Computed values

rocksalt lead sulfide | LDA | volume: 24.5 Å³ per atom [measured: volume 26.06 Å³/atom (250 K, diffraction)]
dolomite-type MgB<sub>2</sub>SnO<sub>6</sub> | r2SCAN | volume: 9.6 Å³ per atom [measured: volume 9.55 Å³/atom (diffraction)]
Hf2ZrTiO8 in Pmm2 | PBEsol | volume: 10.6 Å³ per atom
tetragonal silver aluminum telluride in I-42d, No. 122, -1.5% strain applied along the [100] axis | PET-OMAD-S (machine-learned potential) | volume: 29.9 Å³ per atom [measured: unstrained AgAlTe2 (I-42d): volume 29.31 Å³/atom (diffraction)]
hexagonal silver fluoride in P6<sub>3</sub>/mmc, No. 194 | PET-MAD-S 1.6 (machine-learned potential) | volume: 17.9 Å³ per atom [measured: AgF (Fm-3m): volume 14.89 Å³/atom (diffraction)]
orthorhombic KScHf<sub>2</sub>O<sub>6</sub> in Amm2, No. 38 | r2SCAN | volume: 13.6 Å³ per atom
monoclinic ordered In<sub>0.75</sub>Ga<sub>0.25</sub>N in C2/m, No. 12, (001) in-plane biaxial strain of +0.8% | PBEsol | volume: 12.0 Å³ per atom
Ca2SnPbO6 in P4/mmm | PBEsol | volume: 13.9 Å³ per atom
orthorhombic Pb<sub>3</sub>CdTe<sub>4</sub> in Imma, No. 74, (100) in-plane biaxial strain of -2.4% | PET-OMAD-S (machine-learned potential) | volume: 30.5 Å³ per atom
zincblende cadmium telluride in F-43m, No. 216 | PBEsol | volume: 34.2 Å³ per atom [measured: volume 34.01 Å³/atom (diffraction)]
PtHgIn in P3m1, P3m1 order with 33% unlike pairs | optB88-vdW | volume: 23.2 Å³ per atom
tetragonal Sr<sub>2</sub>TiTaO<sub>6</sub> in I4/m, No. 87 | MACE-MPA-0 (machine-learned potential) | volume: 12.9 Å³ per atom
rhombohedral Zr<sub>2</sub>Fe<sub>2</sub>AsI in R3m, No. 160 | PBEsol | volume: 17.4 Å³ per atom
hexagonal ordered MoAs<sub>0.5</sub>P<sub>0.5</sub> in P-6m2, No. 187 | MACE-MPA-0 (machine-learned potential) | volume: 14.9 Å³ per atom
trigonal ordered Hf<sub>1.5</sub>Ti<sub>0.5</sub>AlC in P3m1, No. 156, (10-10) in-plane biaxial strain of -0.75% | PET-MAD-S 1.6 (machine-learned potential) | volume: 15.6 Å³ per atom
SrAl2TiO6 in P-3m1 | PBE | volume: 11.6 Å³ per atom
orthorhombic VCuO<sub>4</sub> in Imma, No. 74, +1% strain applied along the [001] axis | PET-OMat-S (machine-learned potential) | volume: 11.8 Å³ per atom
trigonal magnesium germanium nitride in P3m1, No. 156, +3% strain applied along the [0001] axis | r2SCAN | volume: 12.2 Å³ per atom
wurtzite indium phosphide in P6<sub>3</sub>mc, No. 186 | SevenNet-l3i5 (machine-learned potential) | volume: 26.5 Å³ per atom [measured: InP (F-43m): volume 25.27 Å³/atom (diffraction)]
PtSiCSn in P3m1, +1.5% biaxial strain in the (0001) plane | optB88-vdW | volume: 17.2 Å³ per atom
orthorhombic indium monotelluride in Pnnm, No. 58 | MACE-MPA-0 (machine-learned potential) | volume: 33.9 Å³ per atom [measured: InTe (Fm-3m): volume 29.22 Å³/atom (diffraction)]
Hf3ZrN2 in Amm2, -2% biaxial strain in the (001) plane | PET-OMAD-S (machine-learned potential) | volume: 14.8 Å³ per atom
rutile titanium dioxide in P4<sub>2</sub>/mnm, No. 136 | MACE-MPA-0 (machine-learned potential) | volume: 10.7 Å³ per atom [measured: volume 10.40 Å³/atom (diffraction)]
monoclinic InGa<sub>5</sub>P<sub>2</sub>As<sub>4</sub> in Pm, No. 6 | PET-OMAD-S (machine-learned potential) | volume: 22.7 Å³ per atom